Computed values

diniobium carbide (P3̄m1), As_{Nb}, 1 out of 18 / MS0 / density of electronic states g(E) within roughly 0.4 eV on either side of the Fermi level: 0.375 states/eV per atom
Sn3TeSe8 (R-3m), sheet, 1 layer / sX-LDA (remark: doubtful: this k-mesh is coarse for a metal) / ionisation energy: 6.12 eV
Ge₂Si (C2), Vac_{Ge}⁰ (site 4 of 4), cell size N_atoms = 24 / r2SCAN / average outward movement of the atoms coordinating the defect site: 0.192 angstrom / max. displacement of host atoms: 0.759 angstrom
GaAl₃As₂Sb₂ (P4̄m2), Vac_{Sb}⁰, cell size N_atoms = 32 / MS-B86bl (remark: doubtful) / total magnetic moment per cell: 0.480 μ_B / max. atomic spin moment ms: 0.053 μ_B
ordered MoS₀.₅Te₁.₅ (Pmn2₁), 2D sheet, layer count 1 / mTASK / average electron effective mass: 0.54 mₑ
KAs (P2₁2₁2₁), (001) facet, film 5.8 angstroms in thickness / HSE06 / surface energy γ: 0.19 J/m²
Ba₂UMnS₂O₄ (I4/mmm) / r2SCAN / max. atomic spin moment ms: 4.452 μ_B
MoSn₂ (I4/mcm), Cd_{Sn}, 1 out of 16 / rSCAN (remark: doubtful: it includes the strain energy of another functional's geometry) / ΔE_sub: 0.89 eV
V₁₂AuGa₃ (Pmmm), Au_{Ga}⁰ (site 1 of 2), 32-atom supercell, referenced to the pure elements / r2SCAN / defect formation enthalpy ΔHf: 0.35 eV
Hf₆PtSe₂ (P6̄2m), (101̄0) facet, film 6.4 angstroms in thickness / HISS (remark: doubtful: it includes the strain energy of another functional's geometry) / surface energy γ: 1.29 J/m²
Mg₂LaZn₂, (100) surface slab, slab thickness of about 9 Å, indexed in the ordered cell, La atoms nearest the surface replaced with Y / PBEsol / ⟨dNN⟩: 2.702 angstrom / out-of-plane distance between the outermost atoms: 6.434 angstrom / nearest-neighbour distance from a substitution site to the rest of the slab: 2.958 angstrom
Ca₆Si₂SO (C2/m) / r2SCAN / average electron effective mass: 0.26 mₑ
MgCdGa₇ (Imm2) / PBEsol / Ga–neighbour distance averaged over the 12 closest atoms: 2.953 angstrom
W₂Fe₃P (P6₃/mmc) / r2SCAN / density of electronic states g(E) within roughly 0.4 eV on either side of the Fermi level: 0.680 states/eV per atom / spin polarisation near the Fermi level: -12.85 % / max. atomic spin moment ms: 2.534 μ_B
TaNb₄Ge₃ (I4/mcm), (101) facet, film 9.1 angstroms in thickness / BEEF-vdW / density of electronic states g(E) within roughly 0.2 eV on either side of the Fermi level: 0.638 states/eV per atom
Ca₄Pt₂Pd (R3̄m) / PBEsol / elastic tensor component C33: 87.07 GPa / elastic tensor component C44: 30.08 GPa / Poisson's ratio (Hill): 0.306 / isotropic aggregate VP: 3.717 km/s / shear sound speed (polycrystalline): 1.966 km/s / ΘD (elastic): 229.4 K
ZrS₂I₂ (P1̄) / HISS / calculated bandgap: 2.50 eV
La₃SnSb₂ (Immm), (100) facet, film 9.0 angstroms in thickness / r2SCAN / ⟨dNN⟩: 3.183 angstrom / height difference between the highest and lowest nuclei in the film: 7.368 angstrom / separation of the closest pair of atoms: 3.136 angstrom
Ca₃CuIn₃Si₂ (P31m), Oᵢ⁰, cell size N_atoms = 27 / LDA / density of electronic states g(E) within roughly 0.4 eV on either side of the Fermi level: 0.305 states/eV per atom
MgCuVO₄ (Cmcm) / r2SCAN / unit-cell parameter a: 5.700 angstrom / lattice constant b: 8.626 angstrom / unit-cell edge length c: 6.244 angstrom [measured: a = 5.693, b = 8.706, c = 6.279 Å (single crystal, single-crystal X-ray diffraction, on the paper's own axes)]
Ca2Mg3Au2Ga (Cm), (010) surface, 10.9 Å film / WC / electron work function: 2.77 eV
AgCu₂PS₄ (Pmn2₁) / revPBE0 / calculated largest energy gap near the Fermi level: 3.189 eV / calculated HOMO-LUMO gap: 3.189 eV
V₆PtNi (Pm3̄) / r2SCAN / unit-cell parameter a: 4.715 angstrom
Au₄Ga₃Sb₃ (P3m1), Ag_{Au} (site 3 of 4), 1 out of 12 / r2SCAN+SOC (remark: doubtful: it includes the strain energy of another functional's geometry) / ΔE_sub: 0.68 eV